## manganic oxide [Pbca, orthorhombic]
PBEsol results
formation energy from the elements: -1.6 eV atom⁻¹
expt.: formation enthalpy -958 kJ/mol (orthorhombic)

## V [Im-3m]
HSE06 results
spin magnetic moment μ_S on the vanadium atom: 0.59 μ_B

## tetragonal Fe2B [I4/mcm]
vdW-DF3-opt2 results
formation energy from the elements: -0.3 eV atom⁻¹
expt.: formation enthalpy -71.13 kJ/mol (298 K)

## rock-salt RbF [Fm-3m]
revPBE+D3 results
electronic dielectric constant: 2.03
expt.: electronic permittivity 1.93 (square of refractive index)

## Li3Al2 [R-3m, rhombohedral]
HSEsol results
cell volume per atom: 16 Å³ per atom

## chalcopyrite cadmium silicon diarsenide [I-42d, tetragonal], structure relaxed at the r²SCAN level
r2SCAN with spin-orbit coupling results
remark: by independent particles and with the shift to HSE06's gap, at long wavelengths
optical refractive index: 3.27
optical anisotropy Δn: 0.0207

## zinc-blende copper monochloride
r2SCAN+D4 results
elastic stiffness c33: 66.2 GPa
elastic stiffness c44: 12.4 GPa
elastic stiffness c66: 12.4 GPa
expt.: C44 13.6 GPa (single crystal, 300 K)

## CrF2 [P21/c]
RPBE results
lattice constant a: 3.997 Å
cell length b: 4.813 Å
cell length c: 5.575 Å
β: 118.47 degrees
expt.: a = 3.513, b = 4.713, c = 5.565 Å (293 K, powder XRD, on the paper's own axes)

## A15 V3Ir [Pm-3n]
BLYP results
formation energy from the elements: -0.5 eV atom⁻¹

## CeMoO4Cl [Pc, monoclinic]
r2SCANh results
lattice constant a: 9.555 Å
cell length b: 5.822 Å
cell length c: 7.916 Å
β: 90.02 degrees

## perovskite barium metastannate
r2SCAN, Reuss's bound at 300 K results
incompressibility: 151 GPa
expt.: bulk modulus 146 GPa (cubic, ceramic)

## orthorhombic ZnSb [Pbca]
revPBE+D3 results
cell volume per atom: 23 Å³ per atom
expt.: volume 24.41 Å³/atom (diffraction)